formula; space group; case; theory; mean atomic volume [Å^3/atom]; experiment
ScAg2BO4; I-4, #82; -; PET-MAD-S 1.6 (machine-learned potential); 12.1; -
Sr4Sb2O; I4mm, #107; (001) in-plane biaxial strain of -1.2%; GGA-PBEsol; 29.3; -
ordered LuAl0.5In0.5O3; P2_1/c, #14; -; r²SCAN; 11.2; -
RhAuSe2; R-3m, #166; -; PET-OMAD-S (machine-learned potential); 21.3; -
SnHgAg2S4; I-42m, #121; -; GGA-PBEsol; 23.9; -
MgBaPH; P6_3mc, #186; (0001) in-plane biaxial strain of -1%; HSE06; 22.7; -
MgCu2SiS2Se2; C2; -; GGA-PBEsol; 19.8; -
MgAs2; I4_122, #98; -; r²SCAN-L; 24.0; -
Ag3Na2KSbP; R3m, #160; -; GGA-PBEsol; 24.4; -
HfGe; Cmcm; -; GGA-PBEsol; 17.8; -
CuBiO2; C2/m; -; r²SCAN; 17.2; -
Ta2ZrSi2; P4/mbm, #127; -; r²SCAN; 16.5; -
ZnBeGe2As4; I-4, #82; -; vdW-DF3-opt2; 21.4; -
CuAu7; Fmmm, #69; -; HSE06; 17.0; -
Li2Mg2TlGaO6; C2; -; r²SCAN+D3(BJ); 9.8; -
Li7Ni; Fm-3m, #225; -; PET-OMat-S (machine-learned potential); 15.9; -
At2Cl; C2, #5; -; LDA; 37.1; -
thallous hexafluorophosphate; R-3m, #166; -; r²SCAN; 14.7; TlPF6 (Pa-3): volume = 15.64 Å³/atom (diffraction)
Ge8SiC; Imm2, #44; -; GFN1-xTB (tight binding); 21.6; -
HfZn2O4; C2/m, #12; -; r²SCAN+D3(BJ)-ATM; 12.6; -
InCaSrNaBr6; R3, #146; -; HSE06; 35.7; -
Pt3LaP; P4mm, #99; -; vdW-DF2; 20.7; -
In2Lu6O; Fm-3m, #225; -; PET-OMAD-S (machine-learned potential); 22.4; -
SnCuF6; P-1, #2; -4.5% axial strain in the [010] direction; CHGNet 0.3.0 (machine-learned potential); 13.7; unstrained SnCuF6 (P-1): volume = 13.44 Å³/atom (diffraction)
InAu2Ba; R-3m, #166; -; PET-OMat-S (machine-learned potential); 28.6; -
AlB3Sb2As2; Cm, #8; -; GGA-PBEsol; 17.9; -
ordered Mg0.75Zn0.25O; Cmmm, #65; under an applied pressure of 6 GPa; rigid-ion Morse (force field); 9.1; -
InAuNi; F-43m, #216; -; GGA-PBEsol; 17.7; -
BiMg2K3O6; C2/m, #12; -; r²SCAN-L; 13.7; -
AgCuTi4; Cmmm, #65; -; GGA-PBEsol; 15.8; -
NiCo2Ta; P4/mmm, #123; -; PET-OMat-S (machine-learned potential); 12.1; -
Ba3PtAu2As3; R32; -; GGA-PBEsol; 26.2; -